Computed values

At the DFT (PBEsol) level, LaGd2In (space group P4/mmm) (remark: not the ground state) shows a volume per atom of 29.2 Å^3/atom. At the optPBE-vdW level, MgScPtCu (space group F-43m) shows a volume per atom of 16.8 Å^3/atom. At the hybrid DFT (HSE06) level, La2Ru3Pt (space group R-3m) shows a volume per atom of 18.9 Å^3/atom. At the DFT (PBEsol) level, W2Al (space group I4/mcm) shows a volume per atom of 15.1 Å^3/atom. According to PET-MAD-S 1.6+D3(BJ) (machine-learned potential), CsK2I3 (space group P-3m1) has a volume per atom of 46.9 Å^3/atom. At the hybrid DFT (HSE06) level, Ta4Nb2C5N (space group Cm) shows a volume per atom of 11.3 Å^3/atom. According to vdW-DF-cx, face-centered cubic iridium (+1.6% uniaxial deformation along [110]) has a volume per atom of 14.3 Å^3/atom. Experimentally, unstrained Ir (Fm-3m) has a volume of 14.15 Å³/atom (diffraction). According to WC, KAg2PSe4 (space group I-42m) has a volume per atom of 25.5 Å^3/atom. At the DFT (PBEsol) level, Mg2SnSiN4 (space group I-4) shows a volume per atom of 12.2 Å^3/atom. According to TM, Hf4PbGe (space group I422) has a volume per atom of 20.7 Å^3/atom. At the DFT (PBEsol) level, ditantalum pentoxide (space group C2/m) (biaxial ε_∥ = +2%, (100) plane) shows a volume per atom of 18.4 Å^3/atom. Experiment gives unstrained Ta2O5 (Pmmm) a volume of 12.73 Å³/atom (diffraction). At the SevenNet-l3i5+D3(BJ) (machine-learned potential) level, Ba2OsBiO6 (space group R-3) (P = 3 GPa) (remark: not the ground state) shows a volume per atom of 15.2 Å^3/atom.